DFT results

Formula  Space group  Method  Mn²⁺ emission energy [eV]
ZnTiTa2O8  P2  a hybrid's calculation of manganese's light (HSE06 ΔSCF on r2SCAN+U's structure, scaled to measurement)  1.776
CaAs2O6  P-31m  a hybrid's calculation of manganese's light (HSE06 ΔSCF on r2SCAN+U's structure, scaled to measurement)  2.463